First-principles data

At the PBEsol0 level, LaMoN3 (space group P2_1/m) shows a calculated smallest direct gap of 3.040 eV.
According to evGW0@PBEsol, MgCdSeTe (space group R3m) (+2% equibiaxial strain in (10-10), other strain components zero) has a calculated smallest direct gap of 1.746 eV.
According to hybrid DFT (HSE06), MgBeCd2Te4 (space group P3m1) has a calculated smallest direct gap of 2.071 eV and a hole conductivity effective mass (directional harmonic mean) of 0.362 m₀.
According to DD-r2SCANH, Cs2PdTe2 (space group Immm) has a calculated smallest direct gap of 2.210 eV.
According to r2SCAN+D4, C16H30Si2 (space group P-1) (under an applied pressure of 1.5 GPa) has a calculated smallest direct gap of 3.891 eV.
At the hybrid DFT (HSE06) level, zirconium germanate (space group C2/m) shows a calculated smallest direct gap of 5.697 eV and a median ħω of optical transitions of 10.81 eV.
At the DFT (r2SCAN) level, Sn4Ge4SeSTe6 (space group P-1) shows a calculated smallest direct gap of 0.275 eV.
According to PBE0-1/3, Sr2UCdO6 (space group Fm-3m) has a calculated smallest direct gap of 5.405 eV.
According to r2SCAN+D3(BJ), Hf2SnSSe5 (space group P3m1) has a calculated smallest direct gap of 1.388 eV.
According to DFT (LDA), K4Ta3NbO12 (space group Im-3m) (biaxially strained by +1% in the (111) plane) has a calculated smallest direct gap of 1.836 eV.
According to HSE06@PBE, CsGeF3 (space group R3c) has a calculated smallest direct gap of 5.436 eV.
At the hybrid DFT (HSE06) level, Cu2ZnSiS2Se2 (space group Fmm2) (under an applied pressure of 4 GPa) shows a calculated smallest direct gap of 2.206 eV and a hole conductivity effective mass (directional harmonic mean) of 0.467 m₀.
At the DD-RSH-CAM level, O3-NaScO2 (space group R-3m) (+6.75% shear strain between [0001] and [1-100]) shows a calculated smallest direct gap of 8.092 eV and a median ħω of optical transitions of 12.14 eV.
At the RS-DDH level, Sr4ZnCdSi4O2S12 (space group P-4) ([100] axis strained uniaxially by +3%) shows a calculated smallest direct gap of 5.068 eV.
According to evGW0@r2SCAN, MgAl10O16 (space group R3m) has a calculated smallest direct gap of 8.043 eV.
At the hybrid DFT (HSE06) level, SnTi2S2Se4 (space group P3m1) (remark: doubtful) shows a calculated smallest direct gap of 0.681 eV.
According to sX-LDA, HfNF (space group R-3m) has a calculated smallest direct gap of 3.105 eV.
According to r2SCAN+D3(BJ), C18H16N4O2 (space group P-1) has a calculated smallest direct gap of 1.692 eV.
According to HSE06+D3, C5N4 (space group R3c) (biaxially strained by +2% in the (11-20) plane) has a calculated smallest direct gap of 7.721 eV, a median ħω of optical transitions of 10.38 eV, an E_strain of 0.077 meV atom⁻¹ and a ⟨σ_∥⟩ (tension positive) of 0.358 GPa.
At the TASK level, BaSrO4 (space group C2/m) (under an applied pressure of 16 GPa) shows a calculated smallest direct gap of 4.084 eV.
Experimentally, PbWO4 (I41/a) has an optical gap of 3.8 eV (Urbach fit of room-temperature absorption edge). At the hybrid DFT (HSE06) level, tetragonal lead tungstate shows a calculated smallest direct gap of 4.636 eV.
At the DFT (r2SCAN) level, LiAlSiGeO6 (space group P2) (biaxially strained by +0.5% in the (010) plane) shows a calculated smallest direct gap of 5.176 eV.
According to hybrid DFT (HSE06), HgPbF6 (space group R-3) (remark: doubtful: it relaxed to a cell whose proportions differ from the given one's by over 8%) has a calculated smallest direct gap of 2.959 eV.
According to hybrid DFT (HSE06), Li6PO5I (space group F-43m) has a calculated smallest direct gap of 7.001 eV and a hole conductivity effective mass (directional harmonic mean) of 2.890 m₀.